HSE06@PBE gives orthorhombic Zr2InTlO6 (Amm2, no. 38) a calculated band-gap energy of 1.81 eV.

DFT-PBEsol predicts that an isolated sheet of chromic chloride (in-plane strain: +3%, biaxial) has a calculated band-gap energy of 1.56 eV.

DFT (LDA) gives orthorhombic PbHfSr2O6 (Pmm2, no. 25) a calculated band-gap energy of 0.69 eV.

HSE06@PBE gives monoclinic LuYSi2O7 (C2, no. 5) (uniaxial strain ∥ [001]: -0.8%) a calculated band-gap energy of 6.61 eV.

As measured, CdS (P63mc) has a band gap of 2.4 eV (295 K). HSE06@PBE predicts that wurtzite cadmium monosulfide has a calculated band-gap energy of 1.98 eV.

r2SCAN+D4 gives triclinic Mg4SSeTe2 (P1, no. 1) a calculated band-gap energy of 2.62 eV.

DFT-PBEsol gives an isolated sheet of Sn3ZrS8 (in-plane strain: -1.2%, biaxial) a calculated band-gap energy of 0.63 eV.

As measured, unstrained SnS0.25Se0.75 (alloy, Pnma) has a band gap of 0.99 eV (77 K). HSEsol predicts that monoclinic ordered SnS0.25Se0.75 (Pm, no. 6) (+2% [001] uniaxial strain, lateral dimensions fixed) has a calculated band-gap energy of 1.08 eV.